Relaxed structures from a DFT study of interstitial Ag in Sb2S3 (Pnma)

They can include metastable forms and reference structures, such as a clean host or a free molecule. Learned potentials proposed many of the starting structures, and made any amorphous part.

A periodic cell (1 Ag, 36 S and 24 Sb atoms, charge -1), relaxed in DD-RSH-CAM with forces of up to 0.15 eV/Å left:
61
Lattice="0 0 -11.2231 0 -11.4668 0 -11.522 0 0" pbc="T T T"
Sb -9.531 -6.94 -10.626
Sb -5.874 -6.95 -10.625
Sb -1.952 -6.946 -10.597
S -6.217 -1.193 -10.52
S -1.865 -1.256 -10.286
S -9.635 -1.301 -10.108
S -5.79 -9.213 -9.616
S -1.947 -9.194 -9.618
S -9.667 -9.122 -9.525
Sb -3.624 -2.71 -9.307
Sb -7.696 -2.48 -9.103
Sb -0.095 -2.48 -9.092
S -3.886 -6.401 -8.818
S -7.675 -6.307 -8.823
S -0.055 -6.316 -8.813
Ag -1.945 -4.631 -8.324
Sb -11.518 -8.277 -7.257
Sb -7.684 -8.288 -7.274
S -3.704 -0.672 -7.311
S -7.612 -0.588 -7.313
S -0.075 -0.567 -7.329
Sb -3.829 -8.315 -7.21
S -9.647 -3.51 -6.512
S -5.645 -3.536 -6.485
S -1.842 -3.473 -6.083
S -9.585 -7.193 -6.028
S -5.758 -7.202 -6.01
S -1.938 -7.165 -6.001
Sb -5.662 -1.232 -5.673
Sb -9.501 -1.255 -5.624
Sb -1.9 -1.05 -5.642
Sb -7.619 -4.563 -4.806
Sb -11.447 -4.586 -4.653
Sb -3.857 -4.551 -4.665
S -7.713 -10.011 -4.629
S -3.903 -9.974 -4.555
S -0.049 -9.959 -4.617
S -7.674 -2.282 -3.923
S -3.859 -2.327 -3.652
S -11.396 -2.372 -3.597
Sb -9.631 -8.966 -3.352
Sb -5.83 -8.878 -3.368
Sb -1.957 -8.903 -3.318
S -9.46 -5.202 -2.959
S -5.821 -5.179 -2.98
S -1.876 -5.234 -2.91
S -9.63 -10.969 -1.869
S -5.815 -10.871 -1.833
S -1.914 -10.907 -1.833
Sb -1.845 -3.096 -1.703
Sb -9.533 -3.155 -1.557
Sb -5.844 -3.094 -1.52
S -3.857 -8.055 -1.098
S -7.715 -7.96 -1.063
S -0.001 -8.032 -1.096
S -11.448 -4.141 -0.259
S -3.861 -4.134 -0.296
S -7.642 -4.292 -0.155
Sb -7.624 -10.395 -0.064
Sb -11.491 -10.278 -0.109
Sb -3.833 -10.278 -0.065

A periodic cell (36 S and 24 Sb atoms), relaxed in HSE06 with forces of up to 0.11 eV/Å left:
60
Lattice="0 0 -11.2231 0 -11.4668 0 -11.522 0 0" pbc="T T T"
Sb -3.829 -10.237 -11.179
Sb -9.531 -6.927 -10.48
Sb -5.696 -6.894 -10.441
Sb -1.863 -6.901 -10.442
S -1.946 -1.443 -10.151
S -9.635 -1.461 -10.142
S -5.789 -1.446 -10.147
S -5.729 -9.155 -9.495
S -1.914 -9.153 -9.482
S -9.564 -9.134 -9.441
Sb -7.711 -2.515 -8.88
Sb -3.871 -2.508 -8.898
Sb -0.031 -2.521 -8.893
S -7.62 -6.251 -8.715
S -3.82 -6.256 -8.709
S -0.004 -6.268 -8.72
S -3.873 -0.55 -7.348
S -0.028 -0.557 -7.346
S -7.713 -0.549 -7.347
Sb -11.491 -8.249 -7.194
Sb -7.657 -8.239 -7.207
Sb -3.826 -8.237 -7.162
S -9.614 -3.435 -6.594
S -5.79 -3.43 -6.587
S -1.939 -3.439 -6.586
S -9.571 -7.183 -5.948
S -5.728 -7.181 -5.905
S -1.898 -7.181 -5.918
Sb -9.678 -1.191 -5.61
Sb -5.838 -1.19 -5.603
Sb -1.99 -1.198 -5.616
Sb -7.707 -4.541 -4.875
Sb -0.031 -4.549 -4.854
Sb -3.874 -4.553 -4.838
S -7.691 -10.022 -4.534
S -3.844 -10.023 -4.501
S -0.002 -10.022 -4.544
S -7.701 -2.31 -3.878
S -3.857 -2.309 -3.874
S -0.017 -2.307 -3.878
Sb -9.598 -8.963 -3.289
Sb -1.917 -8.958 -3.271
Sb -5.773 -8.948 -3.272
S -9.616 -5.19 -3.123
S -5.766 -5.186 -3.117
S -1.922 -5.19 -3.111
S -9.602 -10.932 -1.741
S -5.769 -10.92 -1.723
S -1.884 -10.92 -1.717
Sb -9.599 -3.238 -1.579
Sb -5.763 -3.218 -1.583
Sb -1.92 -3.21 -1.58
S -11.489 -8.021 -0.957
S -7.682 -8.031 -0.979
S -3.833 -8.039 -1.003
S -7.668 -4.297 -0.328
S -3.831 -4.277 -0.321
S -0.004 -4.292 -0.319
Sb -11.511 -10.288 -0.022
Sb -7.654 -10.281 -0.022

A periodic cell (36 S and 24 Sb atoms), relaxed in DD-RSH-CAM:
60
Lattice="0 0 -11.2231 0 -11.4668 0 -11.522 0 0" pbc="T T T"
Sb -7.628 -10.266 -11.205
Sb -3.787 -10.257 -11.203
Sb -9.601 -6.913 -10.468
Sb -5.763 -6.903 -10.462
Sb -1.921 -6.899 -10.438
S -9.622 -1.432 -10.112
S -5.78 -1.431 -10.11
S -1.944 -1.432 -10.107
S -1.928 -9.151 -9.477
S -9.598 -9.143 -9.463
S -5.758 -9.147 -9.476
Sb -7.699 -2.51 -8.864
Sb -3.86 -2.506 -8.858
Sb -0.022 -2.504 -8.851
S -3.835 -6.255 -8.717
S -0.007 -6.253 -8.72
S -7.671 -6.244 -8.724
S -7.683 -0.539 -7.311
S -3.854 -0.534 -7.321
S -0.002 -0.538 -7.309
Sb -11.496 -8.228 -7.176
Sb -7.654 -8.217 -7.186
Sb -3.817 -8.229 -7.162
S -9.593 -3.415 -6.552
S -5.755 -3.423 -6.551
S -1.915 -3.427 -6.555
S -9.582 -7.157 -5.925
S -5.737 -7.152 -5.916
S -1.9 -7.162 -5.909
Sb -9.584 -1.169 -5.572
Sb -5.756 -1.174 -5.582
Sb -1.918 -1.184 -5.583
Sb -11.484 -4.538 -4.807
Sb -7.647 -4.529 -4.838
Sb -3.806 -4.534 -4.819
S -7.702 -10.005 -4.534
S -3.867 -10.009 -4.518
S -0.022 -10.001 -4.529
S -7.673 -2.287 -3.851
S -11.516 -2.29 -3.839
S -3.835 -2.293 -3.83
Sb -9.618 -8.944 -3.27
Sb -5.782 -8.947 -3.255
Sb -1.944 -8.943 -3.261
S -9.584 -5.176 -3.085
S -5.743 -5.173 -3.084
S -1.9 -5.177 -3.08
S -9.594 -10.921 -1.729
S -5.766 -10.925 -1.723
S -1.906 -10.923 -1.726
Sb -5.733 -3.195 -1.551
Sb -1.893 -3.197 -1.551
Sb -9.576 -3.205 -1.539
S -11.511 -8.024 -0.98
S -7.678 -8.026 -0.966
S -3.838 -8.028 -0.984
S -11.492 -4.266 -0.279
S -7.654 -4.27 -0.28
S -3.815 -4.259 -0.284
Sb -11.474 -10.266 -0.005

A periodic cell (1 Ag, 36 S and 24 Sb atoms, atomic moments summing to 0.6 μB), relaxed in r2SCAN+rVV10:
61
Lattice="0 0 -11.2231 0 -11.4668 0 -11.522 0 0" pbc="T T T"
Sb -9.621 -6.964 -10.444
Sb -1.937 -6.957 -10.425
Sb -5.755 -6.785 -10.446
S -1.93 -1.456 -10.112
S -9.62 -1.449 -10.103
S -5.772 -1.41 -10.113
S -5.792 -9.205 -9.928
S -9.552 -9.253 -9.545
S -1.992 -9.255 -9.547
Sb -7.691 -2.567 -8.884
Sb -3.857 -2.578 -8.893
Sb -0.009 -2.575 -8.836
S -7.616 -6.303 -8.732
S -3.919 -6.332 -8.727
S -0.012 -6.287 -8.75
Ag -5.744 -10.38 -7.759
S -7.676 -0.577 -7.309
S -3.832 -0.6 -7.308
S -0.005 -0.553 -7.315
Sb -11.508 -8.267 -7.05
Sb -7.594 -8.264 -6.956
Sb -3.959 -8.334 -6.902
S -9.576 -3.427 -6.559
S -5.753 -3.46 -6.501
S -1.919 -3.438 -6.525
S -1.773 -7.05 -5.852
S -9.637 -7.046 -5.918
S -5.759 -6.999 -5.816
Sb -9.658 -1.171 -5.529
Sb -5.753 -1.221 -5.467
Sb -1.85 -1.173 -5.513
Sb -3.833 -4.554 -4.797
Sb -0.016 -4.609 -4.813
Sb -7.693 -4.545 -4.78
S -0.025 -10.003 -4.687
S -7.729 -9.901 -4.613
S -3.835 -9.888 -4.608
S -11.503 -2.265 -3.843
S -7.689 -2.279 -3.788
S -3.824 -2.294 -3.785
Sb -9.661 -8.886 -3.302
Sb -1.885 -8.856 -3.322
Sb -5.799 -8.843 -3.191
S -9.604 -5.18 -3.032
S -5.752 -5.172 -3.028
S -1.884 -5.174 -3.041
S -5.773 -11.003 -1.95
S -9.696 -10.978 -1.902
S -1.863 -10.959 -1.905
Sb -9.592 -3.168 -1.502
Sb -1.874 -3.159 -1.498
Sb -5.738 -3.145 -1.541
S -7.758 -8.081 -1.215
S -3.809 -8.068 -1.196
S -0.009 -8.029 -0.987
S -7.659 -4.251 -0.266
S -3.801 -4.252 -0.277
Sb -7.751 -10.34 -0.191
Sb -3.816 -10.329 -0.196
S -11.49 -4.292 -0.245
Sb -0.032 -10.303 -0.03
